Calculated properties

r2SCAN gives TiSSe (P2_1/m) a theoretical band gap of 0.0 eV. PBE gives Ta2Nb3CN4 (I4/mmm) a theoretical band gap of 0.0 eV. HSEsol predicts that NbScCa2O6 (P4/mmm) has a theoretical band gap of 2.5 eV. HSE06 gives HfAl2CaO6 (R32) a theoretical band gap of 5.5 eV. mBJ gives orthorhombic magnesium silicon nitride (+1.6% equibiaxial strain in (001)) a theoretical band gap of 5.1 eV. As measured, unstrained MgSiN2 (Pna21) has a band gap of 5.6 eV (X-ray emission and absorption). HSE06 predicts that α-gallium nitride (in the unit cell of AlN) has a theoretical band gap of 3.9 eV. As measured, unstrained GaN (hexagonal, P63mc) has a band gap of 3.4 eV. HSE06@PBE gives a 2D form of Bi3SbTe6 (uniaxially strained by +2% along a shortest lattice vector, transverse dimensions unchanged) a theoretical band gap of 1.1 eV. WC gives YAlAs2 (P4/mmm) (on the lattice of ScAlAs2) a theoretical band gap of 0.0 eV. LDA predicts that ordered Ge1.5Si1.5N4 (Pm) has a theoretical band gap of 3.6 eV. AM05 gives Nb2Ta2HfC5 (P1) (ordered P1 structure) a theoretical band gap of 0.0 eV. HSE03 predicts that InAlP2 (R3m) (-2% biaxial strain in the (0001) plane) has a theoretical band gap of 1.5 eV. Measurements on Al0.5In0.5P (alloy, F-43m) find a smallest direct gap of 2.61 eV (film, 6e+17 carriers per cm³, p-type cladding layer in laser structure, photoreflectance). HSEsol predicts that vanadium(II) bromide (P-3m1) (in the unit cell of VI2) has a theoretical band gap of 3.7 eV. PBE gives WVN2 (Imm2) (under uniaxial strain of +2.4% in the [001] direction) a theoretical band gap of 0.0 eV. B3LYP gives ordered Mg0.4Cd0.2Hg0.4Se (I-4m2) (in the unit cell of Mg2CdHg2S5) a theoretical band gap of 2.1 eV. LDA gives NbScBa2O6 (P4/mmm) a theoretical band gap of 0.4 eV. PBE predicts that Ag3In (Pm-3m) (on the lattice of Mg3In) has a theoretical band gap of 0.0 eV. PBE gives InCu3O2 (R-3m) (at 2.5 GPa) a theoretical band gap of 0.0 eV. PBE gives SiZrO4 (I-4m2) (-2.4% equibiaxial strain in (001)) a theoretical band gap of 3.4 eV. When unstrained SiZrO4 (body-centred tetragonal, I41/amd) is measured, the band gap is 6.5 eV (approximate). PBE0 gives ordered Sc0.25Ga0.25Al0.5N (P-42m) (+2.25% shear deformation between [001] and [100]) a theoretical band gap of 5.0 eV. r2SCAN gives K10N3I (P-6m2) a theoretical band gap of 0.0 eV. PBEsol gives ordered GeSe0.5Te0.5 (P4/mmm) (at 1.5 GPa) a theoretical band gap of 0.0 eV. GW (G0W0 from PBE) gives CuAu-ordered Ga0.5Al0.5N (under uniaxial strain of -1.5% in the [001] direction) a theoretical band gap of 4.2 eV. HSE06@PBE gives Zr2MgO5 (Cmcm) (-1.5% equibiaxial strain in (001)) a theoretical band gap of 6.5 eV. HSE06@PBE predicts that rock salt silver chloride (Fm-3m) (at 4 GPa) has a theoretical band gap of 2.3 eV. Experimentally, AgCl (Fm-3m) at ambient pressure has a band gap of 3.0 eV.